At the DFT (r2SCAN) level, hexagonal IrCu (P-6m2) shows an elastic constant C13 of 153.2 GPa, an elastic constant C33 of 383.5 GPa, an elastic constant C44 of 58.68 GPa, a Drude plasma energy (mean over directions) of 6.117 eV, a Drude plasma energy (in the basal plane) of 6.866 eV and a Drude plasma energy (along c) of 4.242 eV.

At the DFT-PBEsol level, CaF2 (Fm-3m) (remark: without LO-TO splitting) shows a highest zone-center phonon frequency of 319 cm⁻¹. In experiments on it, the highest zone-centre phonon is 323 cm⁻¹ (fluorite, single crystal, 300 K, Raman spectroscopy).